Computed values

## MgIrSi (Pnma)
DFT (PBEsol) results
volume per atom: 15.3 Å³ per atom

## LaMgSb$_{2}$ (P4/nmm)
r2SCAN+rVV10 results
volume per atom: 27.9 Å³ per atom

## LaLu$_{2}$Cu$_{3}$Si$_{3}$ (P$\bar{6}$m2)
r2SCAN meta-GGA results
volume per atom: 18.6 Å³ per atom

## CsCu$_{2}$Si (P6$_{3}$/mmc)
r2SCAN+rVV10 results
volume per atom: 23.8 Å³ per atom

## La3SbS3 (P213)
r2SCAN+rVV10 results
volume per atom: 26.2 Å³ per atom

## YAuSn (P6$_{3}$mc)
r2SCAN+rVV10 results
volume per atom: 23.2 Å³ per atom
lab value: volume = 22.87 Å³/atom (diffraction)

## K$_{2}$NaAlO$_{3}$ (C2/m)
r2SCAN meta-GGA results
volume per atom: 15.5 Å³ per atom

## Ir2ZrGa (Fm-3m)
r2SCAN meta-GGA results
volume per atom: 16.0 Å³ per atom

## TiV$_{2}$Ru$_{5}$Ge$_{2}$ (P4/mbm)
r2SCAN meta-GGA results
volume per atom: 14.7 Å³ per atom

## LiCaGaF6 (P-31c)
r2SCAN meta-GGA results
volume per atom: 12.1 Å³ per atom

## CaV$_{2}$O$_{6}$ (C2/m)
r2SCAN meta-GGA results
volume per atom: 14.2 Å³ per atom

## AlB$_{2}$N$_{3}$ (P$\bar{6}$2m)
HSE06+D3 results
volume per atom: 11.7 Å³ per atom

## Rb$_{4}$H$_{3}$Cl (Im$\bar{3}$m)
r2SCAN+rVV10 results
volume per atom: 25.1 Å³ per atom

## NiPdO$_{4}$ (P2/c)
r2SCAN+rVV10 results
volume per atom: 9.4 Å³ per atom

## NaBa3SbO6 (R-3c)
DFT-LDA results
volume per atom: 15.7 Å³ per atom

## NaAlSi$_{3}$ (P3m1)
r2SCAN+rVV10 results
volume per atom: 20.6 Å³ per atom